First-principles data

Q: What does HSE06@PBE give for an ultrathin sheet of Ga$_2$NCl?
A: The theoretical direct band gap is 3.120 eV.

Task: estimate the DFT (PBEsol) result for S (space group P3121).
Answer: theoretical direct band gap 2.280 eV

Task: estimate the r2SCAN+SOC result for cubic PbTiO$_3$ (space group No. 221).
Answer: theoretical direct band gap 1.926 eV

Task: estimate the DFT (r2SCAN) result for Ta2O5 (space group Pmm2) (-3% biaxial strain in the (001) plane).
Answer: theoretical direct band gap 3.253 eV
Measurements on unstrained Ta2O5 (Amm2) find a band gap of 4.0 eV (powder, diffuse reflectance).

Task: estimate the DFT (r2SCAN) result for Ba$_2$ZrHfO$_6$ (space group No. 123).
Answer: theoretical direct band gap 4.012 eV

Task: estimate the DFT (PBEsol) result for 2H-GaSb (remark: doubtful: the gap is so narrow that the bands may be crossed or inverted).
Answer: theoretical direct band gap 0.074 eV
Experiment gives GaSb (P63mc) a band gap of 0.84 eV (nanostructure, monochromated valence EELS onset).

Q: What does HSEsol give for Cd$_2$SSe (space group No. 123)?
A: The theoretical direct band gap is 1.441 eV.

Task: estimate the HSE06@PBE result for Al3GaN4 (space group P3m1) (+4.5% shear strain between [1-100] and [0001]).
Answer: theoretical direct band gap 4.412 eV
Experimentally, Al0.75Ga0.25N (alloy, wurtzite, P63mc) has a band gap of 5.25 eV (film, 300 K, deep-UV photoluminescence).

Q: What does DFT (r2SCAN) give for TiSn$_3$S$_8$ (space group No. 166)?
A: The theoretical direct band gap is 0.921 eV.

Task: estimate the hybrid DFT (HSE06) result for an ultrathin sheet of SnSiSSe$_3$ (+2.4% equibiaxial in-plane strain).
Answer: theoretical direct band gap 1.346 eV

Task: estimate the HSEsol result for BaSrTi$_2$O$_6$ (space group No. 6).
Answer: theoretical direct band gap 3.714 eV
Experiment gives BaSrTi2O6 (alloy, Pm-3m) a smallest direct gap of 3.96 eV (film, optical transmittance).

Task: estimate the HSE06@PBE result for quartz (SiO$_2$) (space group No. 154) (-3.6% [0001] uniaxial strain).
Answer: theoretical direct band gap 7.894 eV
Experiment gives unstrained SiO2 (P42/mnm) an optical gap of 8.75 eV (single crystal, 290 K, optical absorption threshold).

Task: estimate the r2SCAN+D3(BJ) result for Na$_6$CdCl$_8$ (space group No. 225).
Answer: theoretical direct band gap 4.890 eV

Task: estimate the HSE06@PBE result for beta-Si3N4 (space group P63/m) (+2% biaxial strain in the (10-10) plane).
Answer: theoretical direct band gap 5.675 eV
When unstrained Si3N4 (Fd-3m) is measured, the band gap is 4.85 eV (powder, soft X-ray emission and absorption).

Q: What does HSE06@PBE give for pyrite PtP$_2$ (biaxially strained by -1.5% in the (001) plane)?
A: The theoretical direct band gap is 2.166 eV.

Task: estimate the GFN1-xTB (tight binding) result for MoSeS (space group No. 164) (biaxially strained by +1.2% in the (0001) plane) (remark: doubtful: it relaxed to a cell whose proportions differ from the given one's by over 8%).
Answer: theoretical direct band gap 1.139 eV

Q: What does DFT (r2SCAN) give for Zn$_6$GaAl$_3$O$_{12}$ (space group No. 8)?
A: The theoretical direct band gap is 1.984 eV.

Task: estimate the GW (G0W0@PBE) result for wurtzite SiC (biaxially strained by +1.2% in the (10$\bar{1}$0) plane).
Answer: theoretical direct band gap 4.928 eV
In experiments on unstrained SiC (cubic, F-43m), the smallest direct gap is 6.0 eV (300 K).

Q: What does PBE0@PBE give for Mg$_6$S$_5$Se (space group No. 156) (biaxially strained by +1% in the (10$\bar{1}$0) plane)?
A: The theoretical direct band gap is 4.313 eV.

Task: estimate the PBEsol0 result for GaAl$_2$N$_3$ (space group No. 156) (constrained to the ScAl$_2$N$_3$ lattice).
Answer: theoretical direct band gap 4.288 eV
In the lab, GaAl2N3 (alloy, P63mc) shows a band gap of 4.87 eV (film, optical transmittance and reflectance).

Q: What does DFT (PBE) give for BaSrZr$_2$O$_6$ (space group No. 38)?
A: The theoretical direct band gap is 3.566 eV.

Q: What does r2SCAN+D3(BJ) give for AlB$_4$N$_3$As$_2$ (space group No. 8)?
A: The theoretical direct band gap is 1.752 eV.

Q: What does revPBE+D3(BJ) give for Zn2SeTe (space group P3m1) (-1.2% uniaxial strain along [0001])?
A: The theoretical direct band gap is 0.661 eV.
When unstrained ZnSe0.5Te0.5 (alloy, F-43m) is measured, the band gap is 2.12 eV.

Q: What does HSE06@PBE give for Mg$_2$ZnO$_3$ (space group No. 164) (-1.6% [0001] uniaxial strain)?
A: The theoretical direct band gap is 5.237 eV.